[r²SCAN] orthorhombic YGa (Cmcm, orthorhombic), +1% [100] uniaxial strain: volume = 24.0 Å³ per atom; vs lab value: unstrained YGa (Cmcm): volume 23.79 Å³/atom (diffraction)
[GGA-PBEsol] monoclinic CuBS₂ (P2₁, monoclinic), +0.75% [001] uniaxial strain: volume = 15.2 Å³ per atom
[r²SCAN] tetragonal Co₄Ga₃Pb (P4/mmm, tetragonal) (remark: doubtful): volume = 13.1 Å³ per atom
[SOGGA] tetragonal Au₄Ag (I4/m, tetragonal): volume = 16.6 Å³ per atom
[MACE-MPA-0 (machine-learned potential)] L11 PtCu (R3̄m, rhombohedral), -1.5% [112̄0] uniaxial strain: volume = 13.9 Å³ per atom
[r²SCAN+rVV10] triclinic C₆H₁₂N₂PdS₄ (P1̄, triclinic): volume = 10.9 Å³ per atom
[GGA-PBEsol] InGa2AlP4 (I-4): volume = 21.4 Å³ per atom
[MACE-MPA-0 (machine-learned potential)] CrPb (P213) (remark: not the ground state): volume = 22.0 Å³ per atom
[rigid-ion Morse (force field)] Ca2SnO4 (Pbam), +2% biaxial strain in the (100) plane: volume = 13.5 Å³ per atom; vs lab value: unstrained Ca2SnO4 (Pbam): volume 13.02 Å³/atom (diffraction)
[r²SCAN+D3(BJ)] rhombohedral Tl₂Ga₂S₃Se (R3m, rhombohedral): volume = 25.3 Å³ per atom
[HSE] rhombohedral LiLaTi₂O₆ (R3, rhombohedral): volume = 11.3 Å³ per atom
[PET-MAD-S 1.6 (machine-learned potential)] stannite Cu₂CdSiTe₄ (I4̄2m, tetragonal): volume = 28.0 Å³ per atom
[PET-OMat-S (machine-learned potential)] hexagonal Mo₃GaC₂ (P6₃/mmc, hexagonal): volume = 12.4 Å³ per atom
[PET-MAD-S 1.6 (machine-learned potential)] tetragonal ScNi₂Si₃ (I4/mmm, tetragonal), +1% [100] uniaxial strain: volume = 14.1 Å³ per atom
[GGA-PBEsol] Sc4RhCu2Ga (R-3m): volume = 16.9 Å³ per atom
[r²SCAN] tetragonal Ca₄Rh₂Au₂CN (I4/mmm, tetragonal): volume = 19.3 Å³ per atom
[rev-vdW-DF2] rhombohedral SbGaSeTe₂ (R3m, rhombohedral): volume = 28.1 Å³ per atom
[EAM (force field)] orthorhombic CuCoPtPd (Pmmm, orthorhombic): volume = 12.9 Å³ per atom
[GGA-PBEsol] tetragonal CaAgBr₄ (I4/mcm, tetragonal): volume = 27.9 Å³ per atom
[GGA-PBEsol] Sr2CuWO6 (C2/m): volume = 12.4 Å³ per atom; vs lab value: Sr2CuWO6 (I4/m): volume 12.32 Å³/atom (diffraction)
[GGA-PBEsol] TiTa2RhAl8 (Pmm2): volume = 15.3 Å³ per atom
[GGA-PBEsol] monoclinic AgTiTe₂ (Cm, monoclinic): volume = 24.6 Å³ per atom
[GGA-PBEsol] tetragonal HfTa₇ (P4/mmm, tetragonal): volume = 18.1 Å³ per atom
[r²SCAN+SOC] Lu3Ru2Zn4 (C2/m): volume = 17.9 Å³ per atom
[r²SCAN] rhombohedral Pb₂Cd₃Se₃Te₂ (R3m, rhombohedral): volume = 35.3 Å³ per atom
[rVV10] monoclinic CCl₃F₃Si (C2/m, monoclinic), under 3 GPa pressure: volume = 17.3 Å³ per atom; vs lab value: CCl3F3Si (C2/m) at ambient pressure: volume 21.24 Å³/atom (diffraction)
[GGA-PBEsol] Sc8Si4TeSe3 (R-3m): volume = 20.4 Å³ per atom
[SevenNet-0 (machine-learned potential)] triclinic VCrB₂ (P1̄, triclinic): volume = 8.7 Å³ per atom
[SevenNet-0 (machine-learned potential)] monoclinic EuTaS₄ (C2/c, monoclinic): volume = 23.4 Å³ per atom
[r²SCAN] monoclinic Hf₂NiSi₂ (C2/m, monoclinic), (001) plane strained biaxially by +2.4%: volume = 15.9 Å³ per atom
[r²SCAN+SOC] tetragonal Ca₅PdAg₄ (P4/mmm, tetragonal), +0.5% [100] uniaxial strain: volume = 24.3 Å³ per atom
[HSE] triclinic CaCdMg₄Cu₄ (P1̄, triclinic): volume = 19.7 Å³ per atom